First-principles data

Calculations on ordered In0.5Ga0.5Se [I4/mcm, no. 140] with RPBE (remark: doubtful: it includes the strain energy of another functional's geometry) yield a formation energy per atom of -0.42 eV atom⁻¹.
With PET-OMAD-S (machine-learned potential), we obtain for ordered In0.25Al0.75P [P3m1, no. 156] a formation energy per atom of -0.46 eV atom⁻¹.
Calculations on Ti5CoIn2N2 [I4/mmm] with SevenNet-l3i5 (machine-learned potential) (remark: not the ground state) yield a formation energy per atom of -0.75 eV atom⁻¹.
With PET-OMat-S (machine-learned potential), we obtain for SnPtTe4 [C2/m] (remark: doubtful: it relaxed to a cell whose proportions differ from the given one's by over 8%) a formation energy per atom of -0.26 eV atom⁻¹.
Calculations on F6KRbZr [P-3m1, no. 164] with vdW-DF yield a formation energy per atom of -3.70 eV atom⁻¹.
Calculations on S3SeTaW [C2/m, no. 12] with PBE+D3(BJ) yield a formation energy per atom of -0.94 eV atom⁻¹.
With optB88-vdW, we obtain for Mo2ReS5Se [Cm, no. 8] (remark: doubtful: it includes the strain energy of another functional's geometry) a formation energy per atom of -0.83 eV atom⁻¹.
Calculations on ordered Cd0.5Zn0.5O [P3m1, no. 156] with GGA-PBEsol yield a formation energy per atom of -1.19 eV atom⁻¹.
With GGA-PBEsol, we obtain for a two-dimensional structure of S2SeSnTeZr a formation energy per atom of -0.78 eV atom⁻¹.
Calculations on Ca8P2SbAsI4 [P-1] with PBE+D3(BJ) yield a formation energy per atom of -1.56 eV atom⁻¹.
With GGA-PBEsol, we obtain for La2OS2 [Pnma, no. 62] a formation energy per atom of -2.73 eV atom⁻¹.
With GGA-PBE, we obtain for AgAl2Cu [P-6m2, no. 187] (remark: doubtful: it includes the strain energy of another functional's geometry) a formation energy per atom of -0.08 eV atom⁻¹.
With GGA-PBEsol, we obtain for ScInN2 [P4/mmm] a formation energy per atom of -0.90 eV atom⁻¹.
Calculations on I6LaY [R3, no. 146] with LDA yield a formation energy per atom of -1.82 eV atom⁻¹.
Calculations on ordered Cd0.75Zn0.25Se [Amm2, no. 38] with r²SCAN yield a formation energy per atom of -0.76 eV atom⁻¹.
With GGA-PBEsol, we obtain for elpasolite AgCl6Cs2In a formation energy per atom of -1.44 eV atom⁻¹.
With GGA-PBEsol, we obtain for Ga3Nb [I4/mmm, no. 139] a formation energy per atom of -0.38 eV atom⁻¹.
With PET-OMat-S (machine-learned potential), we obtain for Al3BGa3In2N12Sc3 [P3, no. 143] a formation energy per atom of -0.88 eV atom⁻¹.
With GGA-PBE, we obtain for AlB2P2As [P3m1] a formation energy per atom of -0.15 eV atom⁻¹.
With rSCAN, we obtain for Fe3Ge2Mo3 [Pmmm, no. 47] (remark: doubtful: it includes the strain energy of another functional's geometry) a formation energy per atom of 0.06 eV atom⁻¹.
With PET-OMat-S (machine-learned potential), we obtain for Al2InSb3 [I-4m2, no. 119] a formation energy per atom of -0.12 eV atom⁻¹.
With PET-OMAD-S (machine-learned potential), we obtain for ordered Ga0.5Al0.5As [Pmc2_1, no. 26] a formation energy per atom of -0.36 eV atom⁻¹.
Calculations on wurtzite CuH with GGA-PBE (remark: doubtful: it includes the strain energy of another functional's geometry) yield a formation energy per atom of 0.08 eV atom⁻¹. Experimentally, CuH (P63mc) has a formation enthalpy of 21 kJ/mol (298 K, polymeric solid).
With GGA-PBEsol, we obtain for InGaAl2O6 [Cm] a formation energy per atom of -2.41 eV atom⁻¹.
Calculations on BrClTi [P4/nmm, no. 129] with LDA yield a formation energy per atom of -1.22 eV atom⁻¹.
With GGA-PBE, we obtain for rock-salt CTi [Fm-3m, no. 225] a formation energy per atom of -0.89 eV atom⁻¹. Experiment gives CTi (Fm-3m) a formation enthalpy of -185 kJ/mol, or -0.959 eV/atom (NaCl type, 298 K).
With revPBE, we obtain for FeB-type PtY (remark: doubtful: it includes the strain energy of another functional's geometry) a formation energy per atom of -1.22 eV atom⁻¹. When it is measured, the formation enthalpy is -208 kJ/mol (powder, direct synthesis calorimetry at 1473 K).
Calculations on a two-dimensional structure of GeI2Y2 [R-3m, no. 166] (1-layer) with PBE+D3(BJ) yield a formation energy per atom of -1.41 eV atom⁻¹.
Calculations on GeSiO4 [C2221] with revTPSS (remark: doubtful: it includes the strain energy of another functional's geometry) yield a formation energy per atom of -2.15 eV atom⁻¹.
Calculations on Ge6Hf3Ni7Zr [R-3m, no. 166] with GGA-PBE yield a formation energy per atom of -0.58 eV atom⁻¹.
With GGA-PBE, we obtain for B4FeMg [P6/mmm, no. 191] a formation energy per atom of -0.11 eV atom⁻¹.
With GGA-PBE, we obtain for MgNb2O9Pb2Sr [P-3m1, no. 164] a formation energy per atom of -2.36 eV atom⁻¹.